DFT results

Al$_{2}$InO$_{6}$Sc (space group P$\bar{3}$m1)
functional: MACE-MPA-0 (machine-learned potential)
E$_{f}$: -2.91 eV atom⁻¹

AlBN$_{2}$ (space group C2/m)
functional: DFT-LDA
E$_{f}$: -1.13 eV atom⁻¹

Se$_{2}$Sn, freestanding sheet, in-plane uniaxial ε = +2.4%, ⊥ shortest lattice translation, other dimensions kept constant
functional: r2SCAN meta-GGA
calculated E$_{g}$ (direct): 1.378 eV

AlInO$_{3}$ (space group R3c)
functional: PW91
conduction-band effective mass: 0.29 mₑ

AlMn$_{2}$Nb (space group Fm$\bar{3}$m)
functional: r2SCAN meta-GGA
electronic density of states near the Fermi level (within about 0.2 eV): 0.762 states/eV per atom
mean magnitude of the group velocity on the Fermi surface: 2.608 10⁵ m/s
spin polarization around the Fermi energy: 19.69 %
max. atomic spin moment m$_{s}$: 2.371 Bohr magnetons

LaLuO$_{3}$ (space group P3m1), -1.6% [0001] uniaxial strain
functional: HSE06@PBE
calculated E$_{g}$ (direct): 6.146 eV
lab value: LaLuO3 (Pnma): optical gap 5.6 eV (at an unstated temperature, on a single crystal)

Ba$_{2}$O$_{6}$TiZr (space group P4/mmm), Pmm2 starting configuration
functional: BLYP
V/N: 14.6 Å^3/atom

B2 AlPd (space group Pm-3m)
functional: DFT (PBE)
ν (Hill average): 0.351
speed of sound (longitudinal, polycrystalline): 5.425 km s⁻¹
polycrystalline shear wave velocity: 2.596 km s⁻¹
Debye temperature from elastic constants: 356.1 K

B$_{4}$CoFe$_{3}$ (space group Imm2)
functional: r²SCAN+rVV10
net magnetization: 0.59 μB/atom

AsSnTb (space group P$\bar{6}$m2)
functional: DFT-LDA
electronic density of states near the Fermi level (within about 0.2 eV): 2.741 states/eV per atom
mean magnitude of the group velocity on the Fermi surface: 1.311 10⁵ m/s
spin polarization around the Fermi energy: -77.45 %
max. atomic spin moment m$_{s}$: 6.520 Bohr magnetons

PbSnNCl (space group R3m)
functional: PW91
electronic density of states near the Fermi level (within about 0.2 eV): 0.191 states/eV per atom

Mo$_{2}$N$_{4}$NbZr (space group Cmmm)
functional: PET-MAD-S 1.6 (machine-learned potential)
E$_{f}$: -0.82 eV atom⁻¹

Hf$_{2}$O$_{8}$SiTi (space group Cmm2)
functional: DFT (PBE)
calculated E$_{gap}$: 2.15 eV

CsO (space group Immm), +3% [001] uniaxial strain
functional: DFT (PBEsol)
a-axis length: 4.252 angstrom
lattice parameter b: 6.328 angstrom
unit-cell parameter c: 7.671 angstrom
volumetric mass density: 4.791 g cm⁻³
⟨d$_{NN}$⟩: 2.209 angstrom
minimum first-shell coordination distance d$_{min}$ of Cs: 2.922 angstrom
lab value: CsO (Immm): a = 4.322 Å (experimental cell quoted beside DFT, on the paper's own axes); unstrained CsO (Immm): density 4.74 g/cm³ (powder, X-ray density)

FeMn$_{2}$Ni (space group P4mm), +4.5% [100] uniaxial strain
functional: SevenNet-l3i5 (machine-learned potential)
E$_{strain}$: 14.26 meV/atom
uniaxial stress (+ tensile, − compressive): 8.122 GPa

GdMn$_{4}$P$_{12}$ (space group Im$\bar{3}$)
functional: PBE+U
max. atomic spin moment m$_{s}$: 6.950 Bohr magnetons

Al$_{8}$MoTi$_{3}$ (space group Imm2), -2% [100] uniaxial strain
functional: PET-OMat-S (machine-learned potential)
E$_{strain}$: 1.698 meV/atom
uniaxial stress (+ tensile, − compressive): -1.788 GPa

Cu$_{9}$In$_{2}$Sn (space group P$\bar{3}$m1)
functional: PET-OMat-S (machine-learned potential)
remark: without LO-TO splitting
highest optical phonon frequency at Γ: 203 cm-1

Cd$_{4}$SSe$_{2}$Te (space group C2/m)
functional: RPBE
calculated E$_{gap}$: 0.00 eV

AlInSb$_{2}$ (space group P3m1)
functional: PET-OMat-S (machine-learned potential)
E$_{f}$: -0.11 eV atom⁻¹

α-AlH$_{3}$, +1% [0001] uniaxial strain
functional: DFT (PBE)
remark: without LO-TO splitting
highest optical phonon frequency at Γ: 1974 cm-1

B20 PtAl (space group P213)
functional: rSCAN
calculated E$_{gap}$: 0.00 eV
lab value: band gap 0 eV (cubic chiral B20 (FeSi type), metallic, no gap)

Eu12Rh5Sb (space group Immm)
functional: PBE+U
a-axis length: 9.881 angstrom
lattice parameter b: 10.12 angstrom
unit-cell parameter c: 10.99 angstrom

thiospinel Co$_{2}$CuS$_{4}$
functional: DFT (PBE)
V/N: 15.2 Å^3/atom
lab value: volume 15.14 Å³/atom (diffraction)